Simulation summary

Crystal & Space group & System & Method & Calculated E$_g$^dir [eV] & observed \\
\hline
ordered YSc$_{0.5}$In$_{0.5}$N$_2$ & R-3m, #166 & - & r2SCAN+SOC & 1.850 & - \\
Bi$_2$O$_2$Se & I4/mmm, #139 & (101) facet, 11.2 Å thin film & PBE+D4 & 1.399 & - \\
HfO2 & - & (100) film, about 9 Å thick, with Sn for the outermost Hf & DFT-PBEsol & 0.782 & - \\
MoSTe & R3m, #160 & atomically thin sheet, 1 monolayer & DFT-HSE06 & 2.075 & - \\
TlGaS$_2$ & P3m1, #156 & - & PBE+D3(BJ) & 0.258 & TlGaS2 (monoclinic, C2/c): smallest direct gap 2.62 eV (single crystal, low temperature, exciton peak plus estimated exciton binding energy, exciton absorption) \\
Ge$_2$BiSbTe$_5$ & Cm, #8 & - & DFT-HSE06 & 0.339 & - \\
Nb$_2$O$_5$ & Pmmn, #59 & (010) facet, 19.3 Å thin film & HSE06@PBE & 3.839 & bulk Nb2O5 (orthorhombic T-phase, Pbam): band gap 3.42 eV (powder, UV-vis spectroscopy) \\
InAlSe3 & R3c & (11-20) surface, 10.0 Å film & HSE06@PBE & 1.642 & - \\
Sn$_2$GeSe$_6$ & P-31m, #162 & atomically thin sheet, layer count 2 & HSE06@PBE & 1.294 & - \\
4H-SiC & P63mc & - & HSE06@PBE & 4.407 & SiC (3C, F-43m): smallest direct gap 5.8 eV (X5v-X1c critical point transition, assigned with band calculation, reflectivity) \\
layered alpha-LiAlO$_2$ & - & (11-20) facet, 5.7 Å thin film & HSE06@PBE & 5.181 & - \\
ordered Ba$_{0.5}$Sr$_{0.5}$O & - & slab model of the (11-20) surface, t$_{film}$ ≈ 8 Å, surface ∥ parent {110}_cubic, outermost Ba → Pb & HSE06@PBE & 4.120 & - \\
Cd2Zn3S4Se & R3m & - & DFT-r2SCAN & 1.809 & - \\
NaCl-type SnSe & - & (001) facet, 15.0 Å thin film & DFT-HSE06 & 0.369 & bulk SnSe (orthorhombic, Pnma): smallest direct gap 1.2 eV (300 K) \\
ordered Sn$_{0.5}$Ge$_{0.5}$O$_2$ & P2$_1$2$_1$2, #18 & (010) facet, 5.1 Å thin film & DFT-PBE & 0.849 & - \\
ZnCd$_2$Se$_2$Te & P3m1, #156 & (11-20) facet, 4.4 Å thin film & HSE06@PBE & 2.784 & - \\
CuPt-type In$_{0.5}$Al$_{0.5}$P & - & (11-20) facet, 8.0 Å thin film & PBE0@PBE & 3.123 & In0.5Al0.5P (alloy, F-43m): smallest direct gap 2.69 eV (film, 5 K) \\
zinc-blende GaSb & F-43m, #216 & (110) facet, 17.1 Å thin film & HSE06@PBE & 1.292 & bulk GaSb (sphalerite, F-43m): band gap 0.72 eV (at Γ) \\
CaCl$_2$ & R-3m, #166 & - & rev-vdW-DF2 & 5.388 & CaCl2 (Pnnm): band gap 10.5 eV (single crystal, XPS and quantum yield) \\
rock-salt KF & - & (110) facet, 3.8 Å thin film & r2SCAN+D3(BJ)-ATM & 5.626 & bulk KF (Fm-3m): band gap 11.0 eV \\
InSe & R3m, #160 & - & DFT (LDA) & 0.200 & smallest direct gap 1.35 eV (rhombohedral) \\
ordered Hf$_{0.5}$Zr$_{0.5}$O$_2$ & P2$_1$, #4 & (001) facet, 5.2 Å thin film & WC & 3.564 & - \\
ordered GaP$_{0.4}$As$_{0.6}$ & Imm2, #44 & (100) facet, 3.9 Å thin film & DFT-PBEsol & 1.624 & bulk GaP0.4As0.6 (alloy, F-43m): band gap 1.91 eV (300 K) \\
Zn$_3$S$_2$Se & Imm2, #44 & (100) facet, 9.6 Å thin film & PBEsol+D3(BJ) & 2.461 & - \\